Computed values

Rb₂PdF₃Cl (Amm2) | mBEEF | calculated band gap: 2.09 eV
SrPb₅Te₆ (C2/m) | PBEsol | lowest zone-center optical phonon frequency (negative if imaginary): 34.57 cm-1
FeSi2 (P42/mnm), on the lattice of FeGe2 | GW (G0W0@HSE06) | calculated minimum direct energy gap: 1.543 eV; vs measured: unstrained FeSi2 (β, Cmce): smallest direct gap 0.85 eV
Ti₄C₂GeSn (P6̄m2) | WC | density of electronic states g(E) within roughly 0.2 eV on either side of the Fermi level: 0.420 states/eV per atom
Be₃ZnS₃Se (P3m1) | MACE-MPA-0 (machine-learned potential) | bulk modulus K: 82 GPa
Ti2ZrRh (P4/mmm) | HSE06 (remark: without LO-TO splitting) | highest phonon wavenumber at q = 0 (without LO–TO splitting): 274 cm-1
BeZn₂Se₃ (Imm2) | PET-MAD-S 1.6 (machine-learned potential) | isotropic average of the lattice thermal conductivity tensor at 300 K: 17.40 W/m·K | direction-averaged lattice contribution to the thermal conductivity at 300 K with every element isotopically pure: 18.82 W/m·K
Al₂Si₂SO₅ (Cm) | r²SCAN | frequency of the highest optical mode at Γ in the computed cell: 897.2 cm-1 | mixing enthalpy with respect to P3̄1m AlSiO₃ and P3̄1m AlSiS₃: 75.47 meV atom⁻¹
ε-FeSi-type nickel monosilicide, uniaxial strain ∥ [111]: -2.4% | r²SCAN | unit cell dimension a: 4.455 angstrom | ρ: 6.522 g/cm³ | mean distance to the closest neighbouring atom: 2.331 angstrom | shortest Si nearest-neighbour distance: 2.303 angstrom | longest center-to-vertex distance in the Si coordination polyhedron: 2.424 angstrom | average transverse strain: 0.864 %; vs measured: unstrained NiSi (B31 (MnP type), Pnma): density 5.86 g/cm³
NiAs-type magnesium selenide (P6₃/mmc) | PBEsol | average volume per atom: 20.3 Å^3/atom
InAl₃AsSb₃ (Cm), +2% (001) biaxial strain | HSE06 | average volume per atom: 29.6 Å^3/atom
NbCu₂Pt (P4/mmm) | PBEsol | formation enthalpy: 0.00 eV atom⁻¹
GeSi5N8 (F-43m), at 6 GPa | PET-OMAD-S (machine-learned potential) | isotropic average of the lattice thermal conductivity tensor at 300 K: 93.45 W/m·K | direction-averaged lattice contribution to the thermal conductivity at 300 K with every element isotopically pure: 101.5 W/m·K
Ga₃AlP₂As₂ (P3m1), uniaxial strain ∥ [11̄00]: +2.4% | PBEsol | lowest zone-center optical phonon frequency (negative if imaginary): 48.84 cm-1
Mg₂SrO₃ (P3̄m1) | HSE12 | calculated band gap: 5.26 eV
Ti₄NiCu₃ (P4mm) | WC | density of electronic states g(E) within roughly 0.2 eV on either side of the Fermi level: 0.627 states/eV per atom
Ag₂GeTe₂Se (Cmc2₁) | HSEsol | effective mass of electrons: 0.09 m₀
CaGeP₂ (I4̄2d) | HSE06 | calculated minimum direct energy gap: 2.346 eV
FrCsAgInCl₆ (F4̄3m) | r²SCAN+D3(BJ) | frequency of the highest optical mode at Γ in the computed cell: 286.5 cm-1 | mixing enthalpy with respect to Fm3̄m Fr₂AgInCl₆ and Fm3̄m Cs₂AgInCl₆: 0.208 meV atom⁻¹
MgScAg₂ (Fm3̄m) | PBEsol | density of electronic states g(E) within roughly 0.2 eV on either side of the Fermi level: 0.659 states/eV per atom | mean Fermi velocity ⟨v_F⟩: 5.284 10⁵ m/s | orientationally averaged unscreened plasma frequency: 5.377 eV | ρ × λ (directional average): 10.25 10⁻¹⁶ Ω m²
SiCO₂Cl (C2/m) | PBEsol (remark: doubtful) | m_h* (harmonic average over directions): 2.373 m₀
Sc5YN6 (P2/m) | r²SCAN | ρ: 4.582 g/cm³ | mean distance to the closest neighbouring atom: 2.258 angstrom | unit cell dimension a: 5.612 angstrom | unit-cell edge length b: 3.238 angstrom | c-axis lattice parameter: 7.931 angstrom | β angle of the conventional unit cell: 90.02 °
YHfPdCu (F4̄3m) | PBEsol (remark: without LO-TO splitting) | highest phonon wavenumber at q = 0 (without LO–TO splitting): 178 cm-1
Y₂La₂O (P4/mmm), using the Y₂Sc₂O cell parameters | HSE06 | calculated band gap: 0.00 eV
ZrAgAl₂ (P4/mmm) | PBEsol | formation enthalpy: -0.41 eV atom⁻¹
Sr₃PBr₃ (Pm3̄m) | SG4 | calculated minimum direct energy gap: 1.424 eV
TlCu₂InCl₆ (R3̄) | PBEsol | elastic constant C33: 20.80 GPa | elastic constant C44: 5.19 GPa | polycrystalline Poisson's ratio ν (Hill average): 0.393 | longitudinal sound speed in the polycrystalline material: 2.679 km s⁻¹ | isotropic aggregate V_S: 1.126 km s⁻¹ | Debye characteristic temperature from elastic data: 126.4 K
Mo5WPt2 (C2/m) | MACE-MPA-0 (machine-learned potential) | bulk modulus K: 211 GPa
3R-tantalum disulfide, -2% (0001) biaxial strain | rVV10 (remark: without LO-TO splitting) | highest phonon wavenumber at q = 0 (without LO–TO splitting): 389 cm-1; vs measured: unstrained TaS2 (2H, P63/mmc): highest zone-centre phonon 404 cm⁻¹ (single crystal, 300 K, Raman spectroscopy)
CuAl₂AsS₂ (I4̄m2) | r²SCAN | effective mass of electrons: 0.33 m₀
Al₃GaGeAs₂Se (Cm) | AK13 | effective mass of electrons: 0.26 m₀
Co₂PtPd (P4/mmm) | r²SCAN+SOC | density of electronic states g(E) within roughly 0.2 eV on either side of the Fermi level: 0.772 states/eV per atom | largest on-site spin moment: 2.186 μB | largest orbital moment magnitude on any atom: 0.111 μB